When Fe2Rh9Pd in P4/mmm is calculated with r²SCAN, the atomic volume is 13.7 Å3/atom.

When Ho2Zn17 in P63/mmc is calculated with r²SCAN, the atomic volume is 15.3 Å3/atom. Experimentally, Ho2Zn17 (R-3m) has a volume of 16.00 Å³/atom (diffraction).

We ran r2SCAN+rVV10 on C14H13NO2 in P-1 and found that its atomic volume is 9.2 Å3/atom. Measurements on it find a volume of 9.79 Å³/atom (296 K, diffraction).

When Ca3Ni4Ga2 in C2/m is calculated with r²SCAN, the atomic volume is 18.5 Å3/atom.